First-principles data

## IrPtCu6 (space group P4/mmm)
r2SCAN results
phonon-limited basal-plane resistivity at room temperature: 8.484 μΩ-cm
c-axis electron-phonon resistivity at room temperature: 7.810 μΩ-cm
electron-phonon coupling strength λ: 0.232
mean free path of electrons at room temperature: 12.08 nm

## Ba2CaPbTe4 (space group P2/m)
PBEsol results
static dielectric constant: 17.7

## ordered In0.5Al0.5Sb (space group P-4m2), (001) in-plane biaxial strain of +2%
r2SCAN results
strain energy per atom: 5.755 meV per atom
average in-plane stress (tensile positive): 1.396 GPa

## ScHfN2 (space group P63/mmc)
PET-OMat-S (machine-learned potential) results
lowest zone-center optical phonon frequency (negative if imaginary): 77.81 1/cm

## P (space group P2/m)
HSE06+D3(BJ) results
computed bandgap energy: 0.00 eV
experiment: P (black phosphorus, Cmce): band gap = 0.36 eV (powder, microwave conductivity)

## LiAg3I4 (space group I-42m), (001) in-plane biaxial strain of +3%
GFN1-xTB (tight binding) results
cell volume per atom: 34.9 Å3/atom

## CaPdRhP2 (space group I-4m2), on the lattice of CaPdNiP2
HSE06 results
density of states within about 0.2 eV of the Fermi energy: 0.319 states/eV per atom

## ScBi2SbS6 (space group P1)
LDA results
me*: 0.51 m0

## BaZnAg3 (space group I4mm)
HISS results
lowest zone-center optical phonon frequency (negative if imaginary): 25.94 1/cm

## V2Te (space group P4/nmm), in the unit cell of Ta2Te
r2SCAN+rVV10 results
density of states within about 0.2 eV of the Fermi energy: 0.790 states/eV per atom

## BeMgZn2S4 (space group P-42m), (100) in-plane biaxial strain of -0.5%
MS1 results
cell volume per atom: 19.0 Å3/atom

## CsRbTe (space group F-43m)
PBEsol results
ΔHf: -1.00 eV/atom

## WMo2Ni (space group I4/mmm)
PBEsol+DMFT results
maximum long-time d-shell magnetic moment in the paramagnetic phase: 0.117 μ_B
maximum short-time (τ = 0) d-shell moment: 1.767 μ_B
quasiparticle mass enhancement factor m*/mb: 1.153

## Cu4Al (space group C2/m)
PBEsol results
density of states within about 0.2 eV of the Fermi energy: 0.295 states/eV per atom
free-carrier plasma energy averaged over all directions: 8.444 eV
ρ0λ averaged over transport directions: 7.394 10⁻¹⁶ Ω m²

## Mn3Si (space group P4/mmm)
MACE-MPA-0 (machine-learned potential) results
remark: doubtful: the cells may differ in a second way, such as a distortion that only some of them made, so their differences needn't come from the stated change
Γ-point frequency of the computational cell's topmost phonon branch: 294.1 1/cm

## ordered InP0.25As0.5Sb0.25 (space group P-42m)
r2SCAN results
remark: without LO-TO splitting
top zone-centre optical mode: 287 1/cm

## 33R-SiC (space group R3m), (11-20) in-plane biaxial strain of -0.5%
r2SCAN results
computed bandgap energy: 2.30 eV
experiment: unstrained SiC (33R, R3m): band gap = 3.0 eV

## ordered In0.2Ga0.2Al0.6Sb (space group R3m)
PBEsol results
remark: doubtful
c-axis lattice thermal conductivity at room temperature: 8.553 W/m-K

## MgIn2S4 (space group P-42m)
PBEsol results
static dielectric constant: 9.0

## Au2Si (space group Cmcm)
PET-MAD-S 1.6 (machine-learned potential) results
E − E(Fm-3m): 13.33 meV per atom

## IrAsO4 (space group I41md)
MS-B86bl results
density of states within about 0.4 eV of the Fermi energy: 0.339 states/eV per atom
spin polarization near the Fermi level: -14.54 %
maximum local spin moment: 0.152 μ_B

## KPd2H (space group Fd-3m)
PBEsol results
cell volume per atom: 16.7 Å3/atom

## ZrSSe (space group P21/m), (100) in-plane biaxial strain of -1.5%
optPBE-vdW results
cell volume per atom: 24.7 Å3/atom

## RuGe2 (space group C2/m)
HSE06 results
cell volume per atom: 15.3 Å3/atom